orthorhombic ZrPtGe (Pnma, No. 62) ((001) plane strained biaxially by -0.5%) was studied in PBEsol, where its V/N equals 16.7 Å³/atom. In the lab, unstrained ZrPtGe (Pnma) shows a volume of 16.91 Å³/atom (295 K, diffraction).